Calculated properties

Compound, Symmetry, Case, Functional, Remark, Result, measured
NbAl2, Fm-3m, -, DFT-r2SCAN, -, "mass density 4.043 g/cm^3; mean nearest-neighbour distance 2.696 angstrom; cell length a 6.226 angstrom; ⟨d_NN⟩ (Nb site, 8-fold coordination) 2.696 angstrom", -
MgZnO2, P3m1, -, DFT-r2SCAN, -, G_VRH 46.14 GPa; VRH Young's modulus 124.4 GPa; ΔE relative to Pmc21 1.83 meV per atom, -
ilmenite-type lithium metaarsenate, R-3, -, MACE-MPA-0 (machine-learned potential), -, volume per atom 10 Å³/atom, volume 9.48 Å³/atom (diffraction)
gallium(II) telluride (GaTe), -, "2D sheet, +1.5% uniaxial strain along a shortest lattice vector", DFT-PBEsol, -, EA 3.9 eV, -
RuCo2Si6, P-3m1, -, DFT-PBE, -, density of states N(E) averaged over approximately E_F ± 0.2 eV 0.352 states/eV per atom, -
tin(II) sulfide (SnS), -, 2D sheet, RPBE, without LO-TO splitting, highest Γ-point phonon frequency 237 cm-1, -
WMoS4, -, "2D sheet, +2% biaxial strain in its plane", HSE06@PBE, -, ionization energy 5.9 eV, -
ScSbTe3, -, 2D sheet, PBEsol+SOC, doubtful, ionization energy 4.4 eV, -
Cu2GaAlO4, P-3m1, "-3% biaxial strain in the (0001) plane, other dimensions held", DFT-PBEsol, -, strain energy 22.99 meV per atom; direction-averaged in-plane stress σ_ip (positive for tension) -12.13 GPa, -
Li3Ni2SbO6, C2/m, -, DFT (LDA), -, volume per atom 9 Å³/atom, "volume 9.40 Å³/atom (298 K, diffraction)"
chalcopyrite copper indium telluride, -, +1.5% biaxial strain in the (110) plane, DFT-PBE, -, cell length a 6.309 angstrom; cell length c 12.83 angstrom; mass density 5.642 g/cm^3; mean nearest-neighbour distance 2.684 angstrom; shortest Te–neighbor distance in the first coordination shell 2.621 angstrom; longest Te–X distance (X = first-shell neighbor) 2.887 angstrom, "unstrained CuInTe2 (I-42d): a = 6.179, c = 12.36 Å; unstrained CuInTe2 (chalcopyrite, I-42d): density 6.1 g/cm³"
HgZn7Te8, Pm, -1.5% biaxial strain in the (010) plane, DFT-r2SCAN, -, volume per atom 29 Å³/atom, -
Cu3S2Se, P-6m2, "-4.5% biaxial strain in the (0001) plane, other dimensions held", DFT-PBEsol, -, mean nearest-neighbour distance 2.172 angstrom; shortest Cu–neighbor distance in the first coordination shell 2.096 angstrom; longest Cu–X distance (X = first-shell neighbor) 2.284 angstrom, -
PtPb2, P-3m1, -, PBE+D3(BJ), -, density of states N(E) averaged over approximately E_F ± 0.2 eV 0.457 states/eV per atom; average electron speed at the Fermi level 9.677 10⁵ m/s; G_VRH 13.70 GPa; VRH Young's modulus 37.71 GPa; stiffness matrix element C11 63.69 GPa; stiffness matrix element C12 34.84 GPa, -
PdZnP4, Pc, -2% uniaxial strain along [001], DFT-PBEsol, -, "orientationally averaged effective hole mass (harmonic average) 0.565 m0; strain energy 2.965 meV per atom; σ (uniaxial, tension positive) -2.758 GPa", -
Cs3KAg2Sb2, Pm, -, DFT-PBE, -, enthalpy of formation -0.4 eV per atom, -
AgAuCuBi, P3m1, -, DFT-r2SCAN, doubtful: it includes the strain energy of another functional's geometry, enthalpy of formation 0.3 eV per atom, -
Ti4Sn2CN, P-3m1, -, WC, -, density of states N(E) averaged over approximately E_F ± 0.2 eV 0.604 states/eV per atom, -
KNaH2O2, Pm, -, PBE+D3(BJ), -, calculated energy band gap 3.0 eV, -
WNi2Al, Fm-3m, -, DFT-PBE, -, volume per atom 13 Å³/atom, -
LaHg5, P6/mmm, -, DFT-PBE, -, enthalpy of formation -0.1 eV per atom, -
WMo3O8, P-6m2, -, DFT (LDA), -, orientationally averaged effective hole mass (harmonic average) 0.523 m0, -
MnFe2CoNi8, C2/m, +1% uniaxial strain along [100], DFT-PBEsol, -, density of states N(E) averaged over approximately E_F ± 0.4 eV 0.892 states/eV per atom; spin polarization near the Fermi level -36.25 %; highest spin moment of any atom 3.106 μB, -
zinc(II) selenide (ZnSe), -, +1.2% uniaxial strain along [110], DFT-PBEsol, -, m_e* 0.09 m0, unstrained ZnSe (F-43m): electron mass 0.14 m_e (298 K)
TiSnS4, -, "2D sheet, +3% uniaxial strain along a shortest lattice vector, other dimensions held", DFT-PBEsol, -, ionization energy 6.5 eV, -
15R-zinc(II) sulfide, -, -3% biaxial strain in the (0001) plane, PET-OMAD-S (machine-learned potential), -, volume per atom 18 Å³/atom, "unstrained ZnS (15-layer polytype, R3m): volume 19.85 Å³/atom (diffraction)"
Ca2IrO4, Cmce, -, DFT-PBEsol, -, volume per atom 12 Å³/atom, Ca2IrO4 (P-62m): volume 11.70 Å³/atom (diffraction)
C14 TiMn2, -, -2.25% biaxial strain in the (0001) plane, DFT-r2SCAN, -, density of states N(E) averaged over approximately E_F ± 0.4 eV 1.163 states/eV per atom; direction-averaged in-plane stress σ_ip (positive for tension) -8.449 GPa, -
monoclinic potassium hexabromostannate, -, -, DFT-PBE, -, minimum pair distance r_min around Sn sites 2.649 angstrom, -
RhCo, R-3m, -, DFT-PBE, -, volume per atom 13 Å³/atom, -
PtPd3CuAl3, P4mm, -, DFT-PBE, -, "mass density 9.533 g/cm^3; mean nearest-neighbour distance 2.621 angstrom; cell length a 3.134 angstrom; cell length c 11.68 angstrom; ⟨d_NN⟩ (Pd site, 14-fold coordination) 2.834 angstrom", -
GeS, -, "sheet, +1.6% uniaxial strain in its plane, at right angles to a shortest lattice vector", DFT (LDA), -, EA 3.8 eV, -